DFT results

tetragonal WSi$_{2}$ by PET-MAD-S 1.6 (machine-learned potential) => elastic constant C$_{44}$ 182.4 GPa, Poisson's ratio ν$_{H}$ in the Hill approximation 0.164, aggregate compressional wave velocity V$_{P}$ 6.647 km/s, isotropic aggregate V$_{S}$ 4.213 km/s, Debye temperature Θ$_{D}$ from the average sound velocity 581.8 K [measured: C44 211.6 GPa, Poisson's ratio 0.15 (single crystal, ultrasonic pulse echo at room temperature), Debye temperature 715 K]
CuLiAg$_{2}$Ti$_{4}$ (space group P4mm, #99), superlattice with 1/1 periodicity by MACE-MPA-0 (machine-learned potential) => elastic constant C$_{44}$ 38.60 GPa
Zn$_{3}$Mg$_{3}$S$_{4}$Se$_{2}$ (space group R3, #146), superlattice with 1/1 periodicity by PET-MAD-S 1.6 (machine-learned potential) => elastic constant C$_{44}$ 19.78 GPa, highest Γ-point phonon frequency of the simulation cell 363.1 1/cm, Poisson's ratio ν$_{H}$ in the Hill approximation 0.327, aggregate compressional wave velocity V$_{P}$ 5.188 km/s, isotropic aggregate V$_{S}$ 2.629 km/s, Debye temperature Θ$_{D}$ from the average sound velocity 311.9 K
rutile TiO$_{2}$ by rigid-ion Morse (force field) => elastic constant C$_{44}$ 134.8 GPa, Poisson's ratio ν$_{H}$ in the Hill approximation 0.257, aggregate compressional wave velocity V$_{P}$ 9.762 km/s, isotropic aggregate V$_{S}$ 5.583 km/s, Debye temperature Θ$_{D}$ from the average sound velocity 844.3 K [measured: C44 124 GPa, Poisson's ratio 0.27 (rutile), longitudinal speed of sound 9.21 km/s (rutile), transverse speed of sound 5.137 km/s (rutile, single crystal, 298 K, Hill average from single-crystal constants, ultrasonic pulse), Debye temperature 760 K (rutile)]
Mn2NiCuBi2 (space group P-4m2) by SevenNet-0 (machine-learned potential) => elastic constant C$_{44}$ 19.49 GPa, highest Γ-point phonon frequency of the simulation cell 192.4 1/cm
LiAgTi$_{2}$ (space group P4mm, #99) by MACE-MPA-0 (machine-learned potential) => elastic constant C$_{44}$ 27.40 GPa, highest Γ-point phonon frequency of the simulation cell 326.3 1/cm
Zn₄TeSeS₂ (space group P4̄m2, No. 115), (1,1) superlattice by GGA-PBE => elastic constant C$_{44}$ 37.01 GPa, Poisson's ratio ν$_{H}$ in the Hill approximation 0.292, aggregate compressional wave velocity V$_{P}$ 4.476 km/s, isotropic aggregate V$_{S}$ 2.428 km/s, Debye temperature Θ$_{D}$ from the average sound velocity 282.8 K
Hg$_{2}$SiGeN$_{4}$ (space group P3m1, #156), superlattice with 1/1 periodicity by MACE-MPA-0 (machine-learned potential) => elastic constant C$_{44}$ 34.28 GPa